First-principles data

| Formula | Symmetry | Case | Theory | Remark | Result | observed |
|---|---|---|---|---|---|---|
| GaB3As2Sb2 | P3m1 | under uniaxial strain of +1.6% in the [0001] direction | GGA-PBE | - | N(E) within ~0.2 eV of E_F 0.047 states/eV per atom | - |
| ZrSiO4 | Amm2 | - | LDA | - | calculated VBM–CBM gap 4.82 eV | ZrSiO4 (body-centred tetragonal, I41/amd): band gap = 6.5 eV (approximate experimental value) |
| β1-ZnNi | - | under uniaxial strain of -0.5% in the [110] direction | GGA-PBE | - | lattice constant a 2.707 Å; c-axis lattice parameter 3.298 Å; mass density 8.524 g/cm^3; average distance from each atom to its closest neighbor 2.524 Å; shortest Zn–neighbor distance in the first coordination shell 2.524 Å; maximum first-shell bond length around zinc 2.707 Å | unstrained ZnNi (tetragonal, P4/mmm): a = 2.751, c = 3.211 Å |
| lanthanum titanium trioxide (LaTiO3) | P3m1 | - | GGA-PBEsol | - | N(E) within ~0.2 eV of E_F 0.514 states/eV per atom; spin polarization near E_F 91.12 %; highest spin magnetic moment among all atomic sites 0.821 Bohr magnetons | LaTiO3 (orthorhombic, Pnma): ordered moment = 0.46 μB (for Ti) |
| ordered ZnTe0.5Se0.5 | P-4m2 | - | GGA-PBE | doubtful | static relative permittivity 11.8 | - |
| InBi3S3Se3 | R3m | - | PBE+D3(BJ) | - | ΔH_f -0.46 eV atom⁻¹ | - |
| Sn2WZrSe4S4 | C2/m | -0.75% biaxial strain parallel to (100) | r²SCAN | - | maximum first-shell bond length around zirconium 2.713 Å; out-of-plane strain normal to (100) 0.656 % | - |
| ordered Hf0.5Ti0.5O2 | P-3m1 | - | r²SCAN | - | electron effective mass m* 1.21 m_e | - |
| InGa3Se3S | P3m1 | - | PBE0@PBE | - | calculated VBM–CBM gap 1.97 eV | - |
| InAgTeSe | I212121 | - | GGA-PBE | - | volume 31.9 Å³ per atom | - |
| BST50 (BaSrTi2O6) | P4/mmm | - | GGA-PBEsol | - | calculated lowest direct band-gap energy E_dir 2.044 eV | BaSrTi2O6 (alloy, Pm-3m): smallest direct gap = 3.96 eV (film, optical transmittance) |
| ZrNbSi2 | P21/m | - | PET-OMat-S (machine-learned potential) | - | ΔH_f -0.76 eV atom⁻¹ | - |
| ordered W0.5Mo0.5O3 | P4/nmm | (001) biaxial strain, ε_∥ = +3%, ε_⊥ = 0 | PET-OMat-S (machine-learned potential) | - | strain energy per atom 37.61 meV per atom; average in-plane stress (tensile positive) 13.15 GPa | - |
| GaAl2InP3Sb | P1 | - | GGA-PBEsol | - | electron effective mass m* 0.13 m_e | - |
| InAl3AsBi3 | Cm | +2.4% biaxial strain parallel to (001) | r²SCAN | - | strain energy per atom 8.822 meV per atom; average in-plane stress (tensile positive) 1.850 GPa | - |
| Ti2V2Si3Ge | Pm | - | GGA-PBE | - | N(E) within ~0.2 eV of E_F 0.719 states/eV per atom | - |